Calculated properties

We ran PBEsol on Mg7CaGe4 (space group P-43m, #215) and found that its volume is 22 A^3/atom.

Experiment gives CdSe (P63mc) a volume of 28.05 Å³/atom (diffraction). We ran PBE on wurtzite CdSe (space group P63mc) and found that its volume is 30 A^3/atom.

When MoP (P-6m2) is measured, the highest zone-centre phonon is 409 cm⁻¹ (single crystal, Raman at room temperature). When molybdenum monophosphide (space group I41md, #109) is calculated with PET-OMAD-S (machine-learned potential) (remark: without LO-TO splitting), the highest Γ-point phonon frequency is 409 cm^-1.

We ran PBEsol on ordered In0.25Al0.75P (space group R3m, #160) (remark: without LO-TO splitting) and found that its highest Γ-point phonon frequency is 455 cm^-1.

When rock-salt strontium monosulfide (space group Fm-3m, #225) (shear strain of +3% between the [001] and [110] directions) is calculated with PBEsol, the VRH Poisson's ratio is 0.233, the polycrystalline P-wave velocity is 5.154 km s⁻¹, the transverse elastic wave velocity in the polycrystal is 3.040 km s⁻¹ and the θ_D from the mean sound velocity is 336.1 K.

When Li2AlGaTe4 (space group I-4) is calculated with optB88-vdW (remark: doubtful: it includes the strain energy of another functional's geometry), the heat of formation is -0.8 eV/atom.

We ran PBEsol on ordered Ga0.5Al0.5P (space group P-4m2, #115) and found that its lattice parameter a is 3.856 Å, its c is 5.448 Å, its mass density is 3.252 g cm⁻³ and its mean nearest-neighbour (NN) spacing is 2.361 Å.

We ran PBEsol on CoAgAl2 (space group Fm-3m) and found that its mass density is 6.784 g cm⁻³, its mean nearest-neighbour (NN) spacing is 2.599 Å, its lattice parameter a is 6.001 Å and its mean Ag-site bond distance (CN = 8) is 2.599 Å.

When RuGa (Pm-3m) is measured, the volume is 13.64 Å³/atom (diffraction). We ran PBE on B2 RuGa (space group Pm-3m, #221) and found that its volume is 14 A^3/atom.

As measured, Ti2CGe (P63/mmc) at ambient pressure has a = 3.078 Å (powder) and a density of 5.68 g/cm³ (theoretical density from lattice parameters). When MAX-phase Ti2CGe (pressure: 12 GPa) is calculated with PBEsol, the lattice parameter a is 2.987 Å, the c is 12.64 Å, the mass density is 6.131 g cm⁻³, the mean nearest-neighbour (NN) spacing is 2.217 Å, the shortest Ge–neighbor distance in the first coordination shell is 2.650 Å and the longest Ge bond length in the first coordination shell is 2.987 Å.

When CsCl-type PdBe is calculated with PBEsol, the DOS within ~0.2 eV of E_F is 0.402 states/eV per atom, the ⟨v_F⟩ is 6.021 10⁵ m/s, the shear modulus (VRH average) is 71.88 GPa, the Young's modulus E in the Hill approximation is 191.8 GPa, the C11 is 261.7 GPa and the C12 is 158.3 GPa.

When AlIn2As2Sb (space group I-4m2, #119) is calculated with r²SCAN, the mass density is 5.137 g cm⁻³, the mean nearest-neighbour (NN) spacing is 2.604 Å, the lattice parameter a is 4.318 Å, the c is 18.31 Å and the mean Al-site bond distance (CN = 4) is 2.512 Å.

We ran r²SCAN on ZrHf2CN2 (space group P3m1, #156) and found that its DOS within ~0.2 eV of E_F is 0.259 states/eV per atom, its isotropically averaged Drude plasma energy is 6.608 eV, its in-plane Drude plasma frequency is 6.898 eV, its ω_p ∥ c is 5.986 eV, its ⟨ρλ⟩ (orientational average) is 10.09 10⁻¹⁶ Ω m² and its ρ_0λ within the basal plane is 9.296 10⁻¹⁶ Ω m².

When Mg4NaK3Sb4 (space group I4mm, #107) is calculated with PBEsol, the volume is 30 A^3/atom.

We ran LDA on Rb6TeSe2 (space group Immm, #71) (remark: doubtful: it includes the strain energy of another functional's geometry) and found that its heat of formation is -1.1 eV/atom.

We ran rev-vdW-DF2 on NaTaN2 (space group R-3m) and found that its calculated band gap is 1.4 eV.

When GaYN2 (space group P-4m2, #115) is calculated with PBEsol, the direction-averaged hole mass m_h (harmonic mean) is 1.374 m0, the shear modulus (VRH average) is 32.79 GPa, the Young's modulus E in the Hill approximation is 91.13 GPa, the C11 is 225.3 GPa and the C12 is 68.94 GPa.

When NiCu3 (space group P-6m2) is calculated with revPBE (remark: doubtful: it includes the strain energy of another functional's geometry), the heat of formation is 0.1 eV/atom.

In the lab, unstrained AlP (F-43m) shows a thermal conductivity of 0.9 W/(cm K), or 90 W/(m K) (300 K). In the lab, unstrained AlP (zincblende, F-43m) shows a thermal conductivity of 90 W/(m K) (298 K) and a thermal conductivity of 0.9 W/(cm K). We ran PET-OMAD-S (machine-learned potential) on zinc-blende AlP (space group F-43m) (-1.5% biaxial strain in the (001) plane) and found that its directionally averaged lattice thermal conductivity κ_L at 300 K is 86.70 W m-1 K-1, its κ_L (⊥ c, 300 K) is 83.90 W m-1 K-1, its c-axis phonon thermal conductivity κ_ph at T = 300 K is 92.31 W m-1 K-1 and its lattice thermal conductivity (κ_xx + κ_yy + κ_zz)/3 at 300 K with one isotope per element is 86.70 W m-1 K-1.

Measurements on BeO (P63mc) at ambient pressure find a volume of 6.90 Å³/atom (diffraction). We ran LDA on α-beryllium monoxide (pressure: 6 GPa) and found that its volume is 6 A^3/atom.

When W2TaTi (space group P4mm, #99) is calculated with r²SCAN, the volume is 17 A^3/atom.

We ran GW (G0W0 from PBE) on rock-salt magnesium monosulfide (pressure: 15 GPa) and found that its calculated band gap is 4.7 eV.

We ran r²SCAN on ordered Mo0.5W0.5C (space group R-3m, #166) and found that its heat of formation is 0.2 eV/atom.

In experiments on Au2S (Pn-3m), the volume is 21.09 Å³/atom (diffraction). We ran PBEsol on digold sulfide (space group Pn-3m, #224) (remark: doubtful) and found that its volume is 24 A^3/atom.